Task: estimate the PET-MAD-S 1.6 (machine-learned potential) result for 4H-carbon (remark: without LO-TO splitting).
Answer: ω_max(Γ) 1300 cm⁻¹
Experimentally, C (diamond, Fd-3m) has a highest zone-centre phonon of 1332 cm⁻¹ (single crystal, Raman).

Task: estimate the GGA-PBEsol result for LiGaS2 (space group P3m1) (remark: without LO-TO splitting).
Answer: ω_max(Γ) 472 cm⁻¹

Q: What does SevenNet-0 (machine-learned potential) give for LuSc3Ga2Al2O12 (space group R3) (-1.2% uniaxial strain along [0001]) (remark: without LO-TO splitting)?
A: The ω_max(Γ) is 687 cm⁻¹.

Task: estimate the GGA-PBE result for wurtzite gallium mononitride (space group P63mc) (-3% biaxial strain in the (11-20) plane) (remark: without LO-TO splitting).
Answer: ω_max(Γ) 699 cm⁻¹
In the lab, unstrained GaN (P63mc) shows a highest zone-centre phonon of 692 cm⁻¹ (300 K, inelastic x-ray scattering).

Q: What does SevenNet-l3i5 (machine-learned potential) give for Cu2As2O7 (copper diarsenate) (space group C2) (remark: not the ground state; without LO-TO splitting)?
A: The ω_max(Γ) is 817 cm⁻¹.

Q: What does PET-MAD-S 1.6 (machine-learned potential) give for PdTe2 (space group P-3m1) (at 1.5 GPa) (remark: without LO-TO splitting)?
A: The ω_max(Γ) is 180 cm⁻¹.

Q: What does GGA-PBEsol give for In2CrO6 (space group P-31m) (-3% uniaxial strain along [0001]) (remark: without LO-TO splitting)?
A: The ω_max(Γ) is 749 cm⁻¹.

Task: estimate the PET-OMat-S (machine-learned potential) result for Pb2ZnS2Se (space group Cm) (remark: doubtful: the cell's symmetry or starting geometry may have kept it from a lower structure; without LO-TO splitting).
Answer: ω_max(Γ) 235 cm⁻¹

Q: What does MACE-MPA-0 (machine-learned potential) give for Cd4SeTe3 (space group P3m1) (+2% biaxial strain in the (0001) plane) (remark: without LO-TO splitting)?
A: The ω_max(Γ) is 168 cm⁻¹.

Q: What does GGA-PBEsol give for a sheet of Mo2Te3S (remark: without LO-TO splitting)?
A: The ω_max(Γ) is 379 cm⁻¹.

Task: estimate the r2SCAN meta-GGA result for SnSi3 (space group P-4m2) (remark: without LO-TO splitting).
Answer: ω_max(Γ) 458 cm⁻¹

Q: What does GGA-PBE give for rock-salt titanium(IV) carbide (at 9 GPa) (remark: without LO-TO splitting)?
A: The ω_max(Γ) is 547 cm⁻¹.

Task: estimate the CHGNet 0.3.0 (machine-learned potential) result for SiC (carborundum) (space group P63/mmc) (remark: without LO-TO splitting).
Answer: ω_max(Γ) 632 cm⁻¹
In the lab, SiC (3-layer polytype, F-43m) shows a highest zone-centre phonon of 795 cm⁻¹ (Raman).

Q: What does SevenNet-l3i5 (machine-learned potential) give for Y2Sc2InN5 (space group R3m) (remark: without LO-TO splitting)?
A: The ω_max(Γ) is 590 cm⁻¹.

Task: estimate the PBE+D3(BJ) result for RbKCl2 (space group P4/mmm) (remark: without LO-TO splitting).
Answer: ω_max(Γ) 149 cm⁻¹

Task: estimate the PET-MAD-S 1.6 (machine-learned potential) result for SiGe5P8 (space group Pm) (remark: without LO-TO splitting).
Answer: ω_max(Γ) 506 cm⁻¹

Task: estimate the WC result for CaCuSe2 (space group P4/mmm) (remark: without LO-TO splitting).
Answer: ω_max(Γ) 265 cm⁻¹

Q: What does SevenNet-0 (machine-learned potential) give for CoAgAl (space group P3m1) (remark: without LO-TO splitting)?
A: The ω_max(Γ) is 400 cm⁻¹.

Q: What does PET-OMAD-S (machine-learned potential) give for Au3Cd (space group Pm-3m) (at 6 GPa) (remark: without LO-TO splitting)?
A: The ω_max(Γ) is 164 cm⁻¹.

Q: What does PET-MAD-S 1.6 (machine-learned potential) give for Hf2Si3Ge5 (space group R3m) (remark: without LO-TO splitting)?
A: The ω_max(Γ) is 394 cm⁻¹.

Task: estimate the SevenNet-0 (machine-learned potential) result for WVO4 (space group Cmmm) (remark: doubtful: it relaxed to a cell whose proportions differ from the given one's by over 8%; without LO-TO splitting).
Answer: ω_max(Γ) 792 cm⁻¹

Q: What does PBE+D3(BJ) give for Mo2Se3Te (space group P3m1) (+0.75% uniaxial strain along [0001]) (remark: without LO-TO splitting)?
A: The ω_max(Γ) is 343 cm⁻¹.

Q: What does GGA-PBE give for MgZnTe2 (space group R3m) (remark: without LO-TO splitting)?
A: The ω_max(Γ) is 253 cm⁻¹.

Task: estimate the GGA-PBE result for NaSb (space group P4/mmm) (on the lattice of NaPb) (remark: without LO-TO splitting).
Answer: ω_max(Γ) 136 cm⁻¹

Q: What does revTPSS give for HfO2 (hafnium(IV) oxide) (space group P42/nmc) (remark: without LO-TO splitting)?
A: The ω_max(Γ) is 667 cm⁻¹.
Experiment gives HfO2 (P21/c) a highest zone-centre phonon of 773 cm⁻¹ (Raman scattering).

Q: What does MACE-MPA-0+D3(BJ) (machine-learned potential) give for In2Ga2Se3Te (space group P3m1) (remark: without LO-TO splitting)?
A: The ω_max(Γ) is 268 cm⁻¹.

Q: What does Tersoff (force field) give for Ge3Si7 (space group R3m) (remark: without LO-TO splitting)?
A: The ω_max(Γ) is 524 cm⁻¹.
Experiment gives Ge3Si7 (alloy, Fd-3m) a highest zone-centre phonon of 499 cm⁻¹ (film, Raman).

Q: What does MACE-MPA-0 (machine-learned potential) give for HfZrCrN3 (space group I4mm) (remark: without LO-TO splitting)?
A: The ω_max(Γ) is 582 cm⁻¹.

Task: estimate the GGA-PBE result for AgSbSeTe (space group P3m1) (-2% biaxial strain in the (0001) plane) (remark: without LO-TO splitting).
Answer: ω_max(Γ) 155 cm⁻¹

Task: estimate the GGA-PBE result for NiIn4 (space group I4/mmm) (remark: without LO-TO splitting).
Answer: ω_max(Γ) 135 cm⁻¹

Task: estimate the PET-MAD-S 1.6 (machine-learned potential) result for GeAl2 (space group P-3m1) (remark: without LO-TO splitting).
Answer: ω_max(Γ) 275 cm⁻¹

Q: What does GGA-PBE give for PtSi (space group P4/nmm) (remark: without LO-TO splitting)?
A: The ω_max(Γ) is 376 cm⁻¹.